How well do first-principles methods describe fluorite-type SrCl2 (Fm-3m)?

Cohesive energy. Calculations give 4.35 eV/atom with diffusion Monte Carlo on cohesion (with LDA's fixed nodes), 4.37 eV/atom with diffusion Monte Carlo, on the r2SCAN+rVV10 structure, 4.32 eV/atom with DFT (r2SCAN), 4.14 eV/atom with RPA, on the r2SCAN+rVV10 structure, 4.45 eV/atom with r2SCAN+rVV10, 4.34 eV/atom with AFQMC, on the r2SCAN+rVV10 structure, 4.349 eV/atom with AFQMC and 4.14 eV/atom with the RPA on formation and cohesion (on r2SCAN's orbitals). In the lab it is 295.9 kcal/mol, or 4.277 eV per atom.

Static dielectric constant. Calculations give 9.09 with BLYP, 7.88 with revPBE+D3, 7.77 with PBE+D3, 7.73 with PBE0, 7.02 with HSE06+D3, 6.96 with r2SCAN and r2SCAN+rVV10, 7.31 with HSEsol, 7.14 with r2SCAN+D4, 7.24 with DFT (LDA), 7.85 with hybrid DFT (HSE06), 7.798 with DFT (PBEsol), 7.33 with DFT (r2SCAN), 8.545 with DFT (PBE) and 6.96 with r2SCAN+rVV10. Experiment gives 9.19 (298 K).

Volume. Calculations give 27.47 Å³/atom with PET-OMAD-S (machine-learned potential), 28.98 Å³/atom with CHGNet 0.3.0 (machine-learned potential), 28.62 Å³/atom with PBE0, 29.21 Å³/atom with SevenNet-0 (machine-learned potential), 26.21 Å³/atom with DFT (LDA), 28.13 Å³/atom with PBEsol, at 300 K with vibrations, on the crystal relaxed again in that, 28.08 Å³/atom with rev-vdW-DF2, 29.09 Å³/atom with DFT (PBE), 28.67 Å³/atom with hybrid DFT (HSE06), 28.51 Å³/atom with DFT (r2SCAN), 27.54 Å³/atom with DFT (PBEsol), 27.99 Å³/atom with r2SCAN+rVV10+SOC, 29.83 Å³/atom with vdW-DF2 and 27.97 Å³/atom with r2SCAN+rVV10. Measurements give 28.23 Å³/atom (diffraction) and 28.30 Å³/atom (diffraction).

C12. Calculations give 17.4 GPa with revPBE+D3, 20.85 GPa with DFT (PBEsol), 20.8 GPa with HSEsol, 20.72 GPa with PET-MAD-S 1.6 (machine-learned potential), 19.5 GPa with DFT (r2SCAN), 25.35 GPa with DFT (LDA), 22.8 GPa with SCAN, 16.7 GPa with B3LYP, 19.2 GPa with r2SCANh, 20.7 GPa with optB88-vdW, 17.11 GPa with DFT (PBE), 18.3 GPa with PBE0, 19.5 GPa with vdW-DF-cx and 18.1 GPa with hybrid DFT (HSE06). Measurements give 16.4 GPa and 16 GPa (fluorite, single crystal, 300 K, ultrasonic).

Lattice constant a. Calculations give 7.182 Å with RPBE, 7.039 Å with DFT (PBE), 7.114 Å with vdW-DF2, 6.936 Å with vdW-DF-cx, 7.007 Å with hybrid DFT (HSE06), 6.914 Å with DFT (PBEsol), 7.148 Å with BLYP, 6.994 Å with DFT (r2SCAN), 6.95 Å with optB86b-vdW, 6.801 Å with DFT (LDA), 6.942 Å with SCAN, 6.955 Å with r2SCAN+D3, 7.003 Å with PBE0 and 6.912 Å with HSEsol. In the lab it is 6.98 Å (C1 (fluorite or antifluorite type)).

Longitudinal speed of sound. Calculations give 4.382 km/s with PET-OMAD-S+D3(BJ) (machine-learned potential), 4.362 km/s with PET-MAD-S 1.6 (machine-learned potential), 4.307 km/s with revPBE+D3, 4.236 km/s with PBE+D3(BJ), 4.272 km/s with DFT (PBEsol), 4.183 km/s with PET-OMAD-S (machine-learned potential), 4.458 km/s with DFT (LDA), 4.271 km/s with PW91, 4.347 km/s with DFT (r2SCAN), 4.264 km/s with MACE-MPA-0 (machine-learned potential), 4.4 km/s with r2SCAN+rVV10, 4.38 km/s with SevenNet-0 (machine-learned potential) and 4.131 km/s with DFT (PBE). In the lab it is 4.3 km/s (195 K, orientational average) and 4.152 km/s (fluorite, single crystal, 300 K, isotropic Hill average from single-crystal elastic constants, ultrasonic pulse).